First-principles data

Q: What does rev-vdW-DF2 give for rhombohedral Pt$_2$Si$_3$C$_3$Sn$_2$ (R3m, No. 160)?
A: The formation energy is 0.10 eV per atom.

Q: What does GGA-PBEsol give for orthorhombic CsCNTe (Pnma, No. 62)?
A: The formation energy is -0.20 eV per atom.

Q: What does AM05 give for tetragonal InLaSb (I4$_1$md, No. 109) (remark: doubtful: it includes the strain energy of another functional's geometry)?
A: The formation energy is -0.60 eV per atom.

Task: estimate the GGA-PBE result for rhombohedral Ga$_2$Sc$_2$YN$_5$ (R$\bar{3}$m, No. 166).
Answer: formation energy -1.04 eV per atom

Q: What does SevenNet-l3i5 (machine-learned potential) give for tetragonal CuAg$_2$Mo$_2$ (I4mm, No. 107)?
A: The formation energy is 0.46 eV per atom.

Task: estimate the GGA-PBE result for hexagonal AlTa$_8$TiC$_6$ (P$\bar{6}$m2, No. 187).
Answer: formation energy -0.58 eV per atom

Q: What does BLYP give for WC-type MoN (P-6m2) (remark: doubtful: it includes the strain energy of another functional's geometry)?
A: The formation energy is -0.19 eV per atom.
In experiments on MoN (phase not stated), the formation enthalpy is -70 kJ/mol.

Q: What does WC give for orthorhombic VCa$_3$N$_3$ (Cmcm, No. 63)?
A: The formation energy is -1.43 eV per atom.

Task: estimate the PET-OMat-S (machine-learned potential) result for Ni4GeSi3 (Pm).
Answer: formation energy -0.42 eV per atom

Q: What does PET-OMat-S (machine-learned potential) give for TiCo (P4/nmm)?
A: The formation energy is -0.17 eV per atom.
Measurements on TiCo (Pm-3m) find a formation enthalpy of -82.6 kJ/mol (298 K, direct synthesis calorimetry).

Q: What does DFT-LDA give for orthorhombic AlSc$_5$Y$_2$N$_8$ (C222, No. 21)?
A: The formation energy is -2.11 eV per atom.

Q: What does MACE-MPA-0 (machine-learned potential) give for tetragonal Zn$_3$MgO$_4$ (I$\bar{4}$2m, No. 121)?
A: The formation energy is -1.87 eV per atom.

Task: estimate the GGA-PBEsol result for Ge5C3 (Pmm2).
Answer: formation energy 0.51 eV per atom

Task: estimate the revPBE result for InGa3O6 (Cm) (remark: doubtful: it includes the strain energy of another functional's geometry).
Answer: formation energy -1.52 eV per atom

Q: What does GGA-PBEsol give for KYHf2O6 (P4/mmm)?
A: The formation energy is -3.25 eV per atom.

Task: estimate the SCAN result for orthorhombic Ta$_2$Si$_3$Ge (Amm2, No. 38) (remark: doubtful: it includes the strain energy of another functional's geometry).
Answer: formation energy -0.30 eV per atom

Q: What does WC give for In2PSb (P4/mmm)?
A: The formation energy is 0.07 eV per atom.

Task: estimate the PET-OMAD-S (machine-learned potential) result for orthorhombic CsK$_5$S$_6$ (Amm2, No. 38).
Answer: formation energy -0.97 eV per atom

Task: estimate the r²SCAN result for rhombohedral Zn$_4$MgO$_5$ (R3m, No. 160) (remark: doubtful: it includes the strain energy of another functional's geometry).
Answer: formation energy -1.90 eV per atom

Task: estimate the GGA-PBE result for tetragonal GaLiCs$_2$Br$_6$ (P4/mmm, No. 123).
Answer: formation energy -1.42 eV per atom

Task: estimate the GGA-PBEsol result for orthorhombic InPdAu$_2$ (Pmmm, No. 47).
Answer: formation energy -0.30 eV per atom

Q: What does MACE-MPA-0 (machine-learned potential) give for rock-salt InSe (Fm$\bar{3}$m, No. 225)?
A: The formation energy is -0.45 eV per atom.
Measurements on InSe (phase not stated) find a formation enthalpy of -120 kJ/mol.

Task: estimate the r²SCAN result for trigonal Al$_2$Ta$_3$Ti$_3$C$_4$ (P3m1, No. 156).
Answer: formation energy -0.83 eV per atom

Q: What does GGA-PBEsol give for orthorhombic Cd$_2$SbTaAs$_4$ (Pmm2, No. 25)?
A: The formation energy is 0.13 eV per atom.